Computed values

crystal & space group & system & theory & average volume per atom [Å³/atom] & lab value \\
\hline
rhombohedral GeSe & - & - & PET-MAD-S 1.6 (machine-learned potential) & 23.6 & GeSe (Pnma): volume = 22.91 Å³/atom (diffraction) \\
Cd2Zn3Se4Te & Imm2 & -1.5% biaxial strain in the (001) plane & Stillinger-Weber (force field) & 25.4 & - \\
2H-WS2 & P63/mmc & - & optB88-vdW & 18.3 & volume = 17.68 Å³/atom (diffraction) \\
hexagonal GaTaC2 & P6_3mc & - & PET-OMAD-S (machine-learned potential) & 13.4 & - \\
NbSeTe & P-6m2 & P-6m2 order with 30% unlike pairs & PBE+D3(BJ) & 23.1 & - \\
CdGeSi2O7 & C2 & - & DFT (PBEsol) & 10.9 & - \\
orthorhombic Pt3Pd3GeSi2 & Amm2 & -1.2% biaxial strain in the (001) plane & PET-OMat-S (machine-learned potential) & 15.1 & - \\
orthorhombic InAlPSb & Pmm2 & - & DFT (PBE) & 27.8 & - \\
trigonal NbSiC2 & P3m1 & +1.2% uniaxial strain along [0001] & PET-MAD-S 1.6 (machine-learned potential) & 12.3 & - \\
beta-Sb2O3 & - & +0.5% biaxial strain in the (010) plane & DFT (PBEsol) & 16.6 & unstrained Sb2O3 (Pccn): volume = 16.56 Å³/atom (diffraction) \\
alpha-NiS & - & +1% uniaxial strain along [1-100] & DFT (LDA) & 12.5 & unstrained NiS (P63/mmc): volume = 13.60 Å³/atom (diffraction) \\
TiPtS2Se2 & P2/m & - & PBE+D3(BJ) & 19.7 & - \\
tetragonal La3Si2 & P4/mbm & at 2 GPa & DFT (LDA) & 25.4 & - \\
cubic MoGa7 & Fm-3m & - & DFT (PBEsol) & 16.0 & - \\
AgSbS2 & Pmmm & +1.6% biaxial strain in the (001) plane & PET-OMat-S (machine-learned potential) & 25.7 & unstrained AgSbS2 (C2/c): volume = 23.17 Å³/atom (diffraction) \\
Cr2Co4Ta2Si7 & I4/mmm & - & DFT (PBE) & 12.5 & - \\